DFT results

Within HSE12s, YMn2GeSi (I4mm) is found to have a computed band gap of 0.0 eV. Within PET-OMAD-S (machine-learned potential), MgCd2S3 (P-3m1) (remark: without LO-TO splitting) is found to have a highest zone-center phonon of 304 cm-1. Within DD-r²SCANH+SOC, Ba2TiPtO6 (Fm-3m) is found to have a computed band gap of 2.4 eV. Within r2SCAN, BaSnN2 (P4/nmm) (same cell size and shape as BaTiN2) is found to have a mean distance to the nearest neighbour of 2.150 Å and a mean distance from the Sn site to its first shell of neighbours of 1.981 Å. Within HISS, Ga2NSb (Pmc21) (+2.4% uniaxial strain along [100], other dimensions held) is found to have a density of states within about 0.2 eV of the Fermi level of 0.092 states/eV per atom, an energy relative to the unstrained cell of 5.308 meV/atom and a uniaxial stress, positive in tension of 3.736 GPa. orthorhombic perovskite lanthanum gallate was studied in PBEsol, where its volume equals 12 Å³/atom. Experiment gives it a volume of 11.74 Å³/atom (diffraction). Na2RbRhCl6 (R3) was studied in PBEsol (remark: doubtful), where its electron effective mass equals 3.03 m_e. rhombohedral BFO (under biaxial strain of +2% in the (10-10) plane) was studied in r²SCAN+rVV10, where its volume equals 13 Å³/atom. In the lab, unstrained BiFeO3 (R3c) shows a volume of 12.36 Å³/atom (296 K, diffraction). Within r2SCAN, Nb4VCrC2N4 (Cm) (+3% biaxial strain in the (100) plane, other dimensions held) is found to have a density of states within about 0.4 eV of the Fermi level of 0.401 states/eV per atom, an energy relative to the unstrained cell of 43.12 meV/atom and a mean in-plane stress, positive in tension of 21.05 GPa. Within r²SCAN+SOC, Hf2AlC MAX phase (P63/mmc) is found to have a volume of 17 Å³/atom. Within WC, Sr2ZnCdC4N8 (Amm2) (remark: doubtful: it includes the strain energy of another functional's geometry) is found to have an energy of mixing from SrZnC2N4 and SrCdC2N4 in the Cmcm structure of 9.614 meV/atom. β-Y2NCl3 was studied in LDA, where its computed band gap equals 1.9 eV. Within HSE06, Cr3PdN (Pm-3m) is found to have a density of states within about 0.4 eV of the Fermi level of 0.595 states/eV per atom and a highest zone-centre vibration of the computed cell of 732.9 cm⁻¹. Ge5S2Se2Te (R3m) was studied in revTPSS, where its computed band gap equals 0.2 eV. CoCN2 (P63/mmc) (-2% biaxial strain in the (0001) plane) was studied in HSE06 (remark: without LO-TO splitting), where its highest zone-center phonon equals 2051 cm-1. Pd3WSe5 (R3) was studied in r2SCAN, where its density of states within about 0.2 eV of the Fermi level equals 0.478 states/eV per atom, its elastic constant C11 equals 127.3 GPa, its elastic constant C12 equals 74.78 GPa, its elastic constant C13 equals 58.43 GPa, its elastic constant C33 equals 108.0 GPa and its elastic constant C44 equals -7.03 GPa. CaMgTl2Br6 (R-3) was studied in evGW@r²SCAN, where its computed band gap equals 6.2 eV. Hf3InB (Pm-3m) was studied in r2SCAN, where its electrons' mean free path at 300 K equals 4.164 nm. Within r2SCAN, ZrRuCo2C (P4/mmm) is found to have a volume of 12 Å³/atom. Within r²SCAN+rVV10, LaRhGe (P4/nmm) is found to have a volume of 22 Å³/atom. Within r2SCAN, trigonal barium disilicide (P-3m1) (pressure: 2 GPa) is found to have a change in volume of -3.493 %. Pd3InSnSe2 (R-3m) was studied in PBEsol, where its lowest optical phonon at the zone centre (negative if imaginary) equals 34.76 cm⁻¹, its resistivity from phonons at 300 K (in the basal plane) equals 98.44 μΩ cm, its resistivity from phonons at 300 K (along c) equals 140.0 μΩ cm, its electron-phonon coupling constant λ equals 1.189 and its electrons' mean free path at 300 K equals 1.747 nm. Sr6SnO8 (Fm-3m) was studied in r2SCAN, where its density equals 4.928 g/cm³, its mean distance to the nearest neighbour equals 2.347 Å, its lattice constant a equals 10.13 Å and its mean distance from the Sn site to its 6 nearest neighbours equals 2.133 Å. Mg2ZnCd2S2Te3 (Cm) was studied in r2SCAN, where its electron effective mass equals 0.17 m_e. Within HSE06, GeIn2S2Te2 (R3m) is found to have a density of states within about 0.2 eV of the Fermi level of 0.229 states/eV per atom. Within r2SCAN, HfRuCoAl (F-43m) (remark: without LO-TO splitting) is found to have a highest zone-center phonon of 299 cm-1. Within r2SCAN, calcia (CaO) (P42/mnm) is found to have a density of 2.542 g/cm³, a mean distance to the nearest neighbour of 2.241 Å, a lattice constant a of 6.201 Å, a lattice constant c of 3.811 Å and a mean distance from the Ca site to its 4 nearest neighbours of 2.254 Å. In the lab, CaO (Fm-3m) shows a density of 3.35 g/cm³ (theoretical (fully dense)). Within r2SCAN, GeCu2O4 (Fddd) is found to have a volume of 11 Å³/atom. Within r2SCAN, Al2S2Se (Cc) (same cell size and shape as Ga2S2Se) (remark: without LO-TO splitting) is found to have a highest zone-center phonon of 504 cm-1. PbSnSSe (P2/m) (+1.6% biaxial strain in the (010) plane) was studied in PBEsol, where its lowest optical phonon at the zone centre (negative if imaginary) equals -68.73 cm⁻¹. L12 Ni3Ge (-0.8% strain applied along the [111] axis) was studied in PET-OMat-S (machine-learned potential) (remark: without LO-TO splitting), where its highest zone-center phonon equals 291 cm-1. Within PET-OMat-S (machine-learned potential), In3GaS2Te4 (P1) is found to have a bulk modulus of 17 GPa.